Compound, Symmetry, Functional, Volume [Å³ per atom], experimental value
CeRhSb, Pnma, DFT-PBE, 22.3, "volume = 22.53 Å³/atom (293 K, diffraction)"
K2CaY2S5, R3m, r2SCAN+rVV10, 25.2, -
EuTiF6, Fm-3m, DFT (r2SCAN), 19.2, -
Co3Se2S, Pmmn, DFT (r2SCAN), 19.7, -
HfAu, P4/nmm, DFT-PBE, 19.7, -
AgVO3, I-4, DFT-PBE, 22.4, AgVO3 (C2/c): volume = 14.08 Å³/atom (diffraction)
Rb7LiC48Cl8, Pm, r2SCAN+rVV10, 14.4, -
potassium iodide, P6_3/mmc, DFT-PBE, 57.2, KI (Fm-3m): volume = 43.78 Å³/atom (diffraction)
zirconium dibromide, R3m, optB86b-vdW, 24.7, -
C1b MgAgAs, -, HSEsol, 20.2, volume = 20.25 Å³/atom (diffraction)
GaAlSb2Se6, Pmn2_1, r2SCAN+D3, 25.9, -
TaAsF8, P21/m, r2SCAN+D4, 14.9, -
Li2VBeH6, P2_1, DFT (r2SCAN), 8.4, -
Li6Ge3IrO12, P1, DFT (r2SCAN), 9.4, -
Cs2CdTcCl6, Fm-3m, r2SCAN+rVV10, 28.6, -
dibarium ferrite, P4/mmm, r2SCAN+U, 14.3, -
Rb4Li2Pr4Bi5, P-3m1, DFT (r2SCAN), 44.2, -
Zn3Mn5O8, C2, DFT-PBE, 12.7, -
LiGeP, P63mc, rev-vdW-DF2, 18.7, -
MgIn3, P4/mmm, DFT-PBE, 25.7, -
YC7I2, C2/m, DFT (r2SCAN), 17.8, -
TlCu2Se2, I4/mmm, HSEsol, 20.2, -
SrZnSn, P6_3/mmc, DFT-PBE, 28.7, -
Ca2CoFeO6, P2_1/c, r2SCAN+U, 10.7, -
iron(II) perrhenate, R-3, r2SCAN+U, 27.9, -
CeScN2, R-3m, DFT (r2SCAN), 13.7, -
LaAuO, P213, r2SCAN+rVV10, 21.8, -
TlCuZrSe3, Cmcm, DFT-PBE, 24.6, -
CPNBr2, Pnma, r2SCAN+D4, 25.0, -
KLi2As, Pmmn, DFT (r2SCAN), 23.3, -
FrYS2, R-3m, r2SCAN+rVV10, 29.4, -
W2Te3Se, R3m, r2SCAN+rVV10, 24.7, -